Calculated properties

compound, space group, case, functional, result, lab value
cubic GaCr5Se8, "F-43m, cubic", -, "PBEsol+DMFT at 600 K with a fixed double counting, paramagnetic", paramagnet's gap by DMFT 0.5 eV; largest instantaneous local moment along one axis by DMFT 4.54 μB; lasting local moment by DMFT 4.47 μB, -
orthorhombic MnCoSi, Pnma, "j: 0.88, double counting: fixed, bands: r2scan, kelvin: 600", "r2SCAN+DMFT at 600 K with J = 0.88 eV and a fixed double counting, paramagnetic", paramagnet's gap by DMFT 0.0 eV; paramagnet's largest lasting local moment along one axis by DMFT 2.96 μB; largest instantaneous local moment along one axis by DMFT 3.26 μB, -
orthorhombic Ni2SnP, "Pnma, orthorhombic", -, "PBEsol+DMFT at 600 K with a fixed double counting, paramagnetic", "paramagnet's gap by DMFT 0.0 eV; mass enhancement by DMFT 1.18; electronic heat capacity coefficient γ by DMFT, per formula unit 3.3 mJ/(mol K²); largest instantaneous local moment along one axis by DMFT 0.99 μB; paramagnet's largest lasting local moment along one axis by DMFT 0.00 μB", -
orthorhombic TiAsTe, "Immm, orthorhombic", -, "PBEsol+DMFT at 600 K with a fixed double counting, paramagnetic", "paramagnet's gap by DMFT 0.0 eV; mass enhancement by DMFT 1.11; electronic heat capacity coefficient γ by DMFT, per formula unit 0.9 mJ/(mol K²); largest instantaneous local moment along one axis by DMFT 1.62 μB; paramagnet's largest lasting local moment along one axis by DMFT 0.05 μB", -
monoclinic Ca3Pd7As4, "C2/m, monoclinic", -, "r2SCAN+DMFT at 600 K with a fixed double counting, paramagnetic", paramagnet's gap by DMFT 0.0 eV; mass enhancement by DMFT 1.03; instantaneous local moment by DMFT 0.705 μB; lasting local moment by DMFT 0.03 μB, -
CuAl2-type iron digermanide, -, -, "r2SCAN+DMFT at 600 K with a fixed double counting, paramagnetic", paramagnet's gap by DMFT 0.0 eV; largest instantaneous local moment along one axis by DMFT 1.90 μB; paramagnet's largest lasting local moment along one axis by DMFT 0.92 μB, "band gap = 0 eV (metallic, no gap)"
tetragonal Mn2Fe5Al, "P4/mmm, tetragonal", "double counting: fixed, bands: pbesol, kelvin: 300", "PBEsol+DMFT at 300 K with a fixed double counting, paramagnetic", paramagnet's gap by DMFT 0.0 eV; paramagnet's largest lasting local moment along one axis by DMFT 2.82 μB; largest instantaneous local moment along one axis by DMFT 3.16 μB, -
orthorhombic V2IrB2, "Pnnm, orthorhombic", -, "PBEsol+DMFT at 600 K with a fixed double counting, paramagnetic", "paramagnet's gap by DMFT 0.0 eV; mass enhancement by DMFT 1.16; electronic heat capacity coefficient γ by DMFT, per formula unit 7.2 mJ/(mol K²); instantaneous local moment by DMFT 1.812 μB; lasting local moment by DMFT 0.14 μB", -
cubic V2MoRe, "Fm-3m, cubic", -, "r2SCAN+DMFT at 600 K with a fixed double counting, paramagnetic", "paramagnet's gap by DMFT 0.0 eV; mass enhancement by DMFT 1.10; electronic heat capacity coefficient γ by DMFT, per formula unit 4.8 mJ/(mol K²); instantaneous local moment by DMFT 1.741 μB; lasting local moment by DMFT 0.08 μB", -
tetragonal ZrNi4As2, "P42/mnm, tetragonal", -, "PBEsol+DMFT at 600 K with a fixed double counting, paramagnetic", "paramagnet's gap by DMFT 0.0 eV; mass enhancement by DMFT 1.37; electronic heat capacity coefficient γ by DMFT, per formula unit 22.3 mJ/(mol K²); largest instantaneous local moment along one axis by DMFT 0.99 μB; paramagnet's largest lasting local moment along one axis by DMFT 0.09 μB", -
Mn5B6, Cmmm, "u: 6.0, j: 0.42, double counting: fixed, bands: r2scan, kelvin: 600", "r2SCAN+DMFT at 600 K with U = 6 eV, J = 0.42 eV and a fixed double counting, paramagnetic", paramagnet's gap by DMFT 0.0 eV; paramagnet's largest lasting local moment along one axis by DMFT 0.64 μB, -
cubic Nb6NiRh, "Pm-3, cubic", -, "r2SCAN+DMFT at 600 K with a fixed double counting, paramagnetic", "paramagnet's gap by DMFT 0.0 eV; mass enhancement by DMFT 1.16; electronic heat capacity coefficient γ by DMFT, per formula unit 12.2 mJ/(mol K²); largest instantaneous local moment along one axis by DMFT 1.72 μB; paramagnet's largest lasting local moment along one axis by DMFT 0.10 μB", -